Computed values

SnTi2 (space group I4/mcm) by r2SCAN meta-GGA => V/N 19.5 Å³/atom [experiment: SnTi2 (P63/mmc): volume = 17.81 Å³/atom (diffraction)]